La5V3O7Se6 (Pmmn): theory against experiment

Volume. Calculations give 17.89 Å³/atom with r²SCAN. Experiment gives 17.71 Å³/atom (293 K, diffraction).